Simulation summary

Eu2O2(SO4) [C2/c] by r2SCAN+D4 => compressional wave velocity v_p 5.38 km/s, shear sound velocity 2.76 km/s, Debye temperature (Θ_D) 396 K; vs experiment: Debye temperature 360 K (powder, calorimetric, common value for Y, La, Eu compounds, ±50 K)
CeCo3B2 [P6/mmm] by optB86b-vdW => compressional wave velocity v_p 6.58 km/s, shear sound velocity 3.69 km/s, Debye temperature (Θ_D) 549 K; vs experiment: Debye temperature 278 K (calorimetric, specific heat)
α-NbO2 [I41/a] by revTPSS => compressional wave velocity v_p 7.55 km/s, shear sound velocity 3.74 km/s, Debye temperature (Θ_D) 545 K; vs experiment: longitudinal speed of sound 7.877 km/s (tetragonal, 298 K, Hill average from single-crystal constants, ultrasonic pulse), transverse speed of sound 4.041 km/s (tetragonal, 296 K, Hill average from single-crystal constants, ultrasonic pulse), Debye temperature 597 K (from elastic constants, from low-temperature ultrasonic elastic constants)
filled skutterudite Os₄LaSb₁₂ by revPBE+D3 => compressional wave velocity v_p 4.45 km/s, shear sound velocity 2.44 km/s, Debye temperature (Θ_D) 281 K; vs experiment: Debye temperature 270 K (single crystal, calorimetric, relaxation calorimetry)
Au₂LaGe₂ [I4/mmm, no. 139] by optB88-vdW => compressional wave velocity v_p 3.35 km/s, shear sound velocity 1.56 km/s, Debye temperature (Θ_D) 188 K
ε-FeSi [P213] by AM05 => compressional wave velocity v_p 8.32 km/s, shear sound velocity 4.90 km/s, Debye temperature (Θ_D) 735 K; vs experiment: Debye temperature 520 K
In₃La [Pm3̄m, no. 221] by DFT (PBEsol) => compressional wave velocity v_p 3.62 km/s, shear sound velocity 2.03 km/s, Debye temperature (Θ_D) 227 K; vs experiment: Debye temperature 194 K (calorimetric, specific heat at 1.5-4.2 K)
AgGdGe [P6̄2m, no. 189] by BLYP => compressional wave velocity v_p 3.74 km/s, shear sound velocity 2.13 km/s, Debye temperature (Θ_D) 248 K
Pb₂Pd [I4/mcm, no. 140] by BEEF-vdW => compressional wave velocity v_p 2.59 km/s, shear sound velocity 1.14 km/s, Debye temperature (Θ_D) 129 K; vs experiment: Debye temperature 152 K (calorimetric, low-temperature specific heat)
cubic TaKO₃ by rVV10 => compressional wave velocity v_p 7.22 km/s, shear sound velocity 4.24 km/s, Debye temperature (Θ_D) 588 K; vs experiment: Debye temperature 594 K (cubic perovskite, from elastic constants)
L12 AuCu₃ [Pm3̄m, no. 221] by rev-vdW-DF2 => compressional wave velocity v_p 4.17 km/s, shear sound velocity 1.97 km/s, Debye temperature (Θ_D) 275 K; vs experiment: Debye temperature 284 K
CuCa₂O₃ [Immm, no. 71] by optB88-vdW => compressional wave velocity v_p 6.99 km/s, shear sound velocity 3.95 km/s, Debye temperature (Θ_D) 551 K; vs experiment: Debye temperature 513 K (polycrystal, calorimetric, heat capacity fit)
Mn₂BaP₂ [I4/mmm, no. 139] by r2SCAN+rVV10 => compressional wave velocity v_p 4.71 km/s, shear sound velocity 2.80 km/s, Debye temperature (Θ_D) 333 K; vs experiment: Debye temperature 348 K (ThCr2Si2-type tetragonal, single crystal, calorimetric, low-temperature heat capacity)
chalcopyrite InCuTe₂ by revPBE+D3 => compressional wave velocity v_p 3.54 km/s, shear sound velocity 1.77 km/s, Debye temperature (Θ_D) 189 K; vs experiment: longitudinal speed of sound 3.52 km/s (at room temperature, by ultrasonic pulse-echo, on a polycrystal), transverse speed of sound 1.853 km/s (polycrystal, 295 K, ultrasonic pulse-echo), Debye temperature 195 K (chalcopyrite)
Ba4Ag3Ge20 [Pm-3n] by revPBE => compressional wave velocity v_p 3.61 km/s, shear sound velocity 1.84 km/s, Debye temperature (Θ_D) 209 K; vs experiment: Debye temperature 231 K (type-I clathrate, diffraction, powder XRD ADPs)
bromargyrite (AgBr) by revPBE => compressional wave velocity v_p 2.58 km/s, shear sound velocity 1.06 km/s, Debye temperature (Θ_D) 120 K; vs experiment: longitudinal speed of sound 3.06 km/s (low temperature, LA phonon velocity near zone centre), Debye temperature 150 K
wurtzite ZnO [P63mc] by rev-vdW-DF2 => compressional wave velocity v_p 5.83 km/s, shear sound velocity 2.70 km/s, Debye temperature (Θ_D) 393 K; vs experiment: longitudinal speed of sound 6.4 km/s (300 K), transverse speed of sound 2.86 km/s (298 K), Debye temperature 400 K (wurtzite, 300 K)
rock-salt KBr by DFT (PBEsol) => compressional wave velocity v_p 3.06 km/s, shear sound velocity 1.70 km/s, Debye temperature (Θ_D) 167 K; vs experiment: longitudinal speed of sound 3.075 km/s (isotropic speed), transverse speed of sound 1.696 km/s (rock salt, single crystal, 300 K, Hill average of single-crystal constants, ultrasonic pulse), Debye temperature 177 K (representative value)
α-BeO by DFT (PBE) => compressional wave velocity v_p 11.8 km/s, shear sound velocity 7.21 km/s, Debye temperature (Θ_D) 1237 K; vs experiment: longitudinal speed of sound 11.5 km/s (density 2.84 g/cm3, not fully dense), transverse speed of sound 7.345 km/s (bromellite, polycrystal, 298 K, ultrasonic interferometry), Debye temperature 1260 K (hexagonal)
InLi [Fd3̄m, no. 227] by optB86b-vdW => compressional wave velocity v_p 3.13 km/s, shear sound velocity 1.45 km/s, Debye temperature (Θ_D) 156 K
zinc-blende CdS [F4̄3m, no. 216] by r2SCAN+D3 => compressional wave velocity v_p 4.20 km/s, shear sound velocity 1.85 km/s, Debye temperature (Θ_D) 210 K; vs experiment: CdS (P63mc): longitudinal speed of sound 4.25 km/s (single crystal, low temperature, resonant Brillouin scattering); CdS (hexagonal, point group 6mm, P63mc): transverse speed of sound 1800 m/s (single crystal, shear mode); CdS (wurtzite, P63mc): Debye temperature 220 K
marcasite-type FeSe₂ [Pnnm, no. 58] by OFR2 => compressional wave velocity v_p 6.07 km/s, shear sound velocity 3.73 km/s, Debye temperature (Θ_D) 482 K; vs experiment: Debye temperature 366 K (calorimetric, low-temperature limit)
Al₂₀Ti₂La [Fd3̄m, no. 227] by MS2 => compressional wave velocity v_p 7.38 km/s, shear sound velocity 4.46 km/s, Debye temperature (Θ_D) 569 K
Au [Fm3̄m, no. 225] by DFT-LDA => compressional wave velocity v_p 3.40 km/s, shear sound velocity 1.12 km/s, Debye temperature (Θ_D) 148 K; vs experiment: longitudinal speed of sound 3240 m/s (293 K, hard drawn), transverse speed of sound 1200 m/s, or 1.2 km/s (293 K, hard-drawn), Debye temperature 165 K (fcc)
antifluorite Mg2Ge [Fm-3m] by DFT (PBE) => compressional wave velocity v_p 5.91 km/s, shear sound velocity 3.74 km/s, Debye temperature (Θ_D) 436 K; vs experiment: Debye temperature 488 K (calorimetric, specific heat)
bct In by vdW-DF-cx => compressional wave velocity v_p 2.73 km/s, shear sound velocity 1.08 km/s, Debye temperature (Θ_D) 120 K; vs experiment: longitudinal speed of sound 2.5 km/s, transverse speed of sound 710 m/s (A6 (tetragonal)), Debye temperature 109 K (tetragonal)
B3 AlP by rVV10 => compressional wave velocity v_p 7.98 km/s, shear sound velocity 4.59 km/s, Debye temperature (Θ_D) 545 K; vs experiment: Debye temperature 687 K (300 K)
RuIn3 [P42/mnm] by rev-vdW-DF2 => compressional wave velocity v_p 4.35 km/s, shear sound velocity 2.47 km/s, Debye temperature (Θ_D) 287 K; vs experiment: Debye temperature 258 K (single crystal, calorimetric, specific heat)
cubic SrF2 [Fm-3m] by rev-vdW-DF2 => compressional wave velocity v_p 5.22 km/s, shear sound velocity 2.83 km/s, Debye temperature (Θ_D) 370 K; vs experiment: longitudinal speed of sound 5.249 km/s (fluorite, 298 K, Hill average of single-crystal constants, ultrasonic pulse), transverse speed of sound 2.852 km/s (260 K, Hill average of single-crystal elastic constants), Debye temperature 378 K (cubic, single crystal)
chiral clathrate Ba₆Ge₂₅ by BLYP => compressional wave velocity v_p 3.18 km/s, shear sound velocity 1.72 km/s, Debye temperature (Θ_D) 187 K; vs experiment: Debye temperature 240 K (type-IX clathrate, heat capacity)
zinc-blende BP by vdW-DF2 => compressional wave velocity v_p 11.2 km/s, shear sound velocity 7.45 km/s, Debye temperature (Θ_D) 1052 K; vs experiment: Debye temperature 980 K (sphalerite, approximate)
EuOs4Sb12 [Im-3] by RPBE => compressional wave velocity v_p 4.05 km/s, shear sound velocity 2.22 km/s, Debye temperature (Θ_D) 249 K; vs experiment: Debye temperature 304 K (filled skutterudite, single crystal, calorimetric, with separate Einstein mode)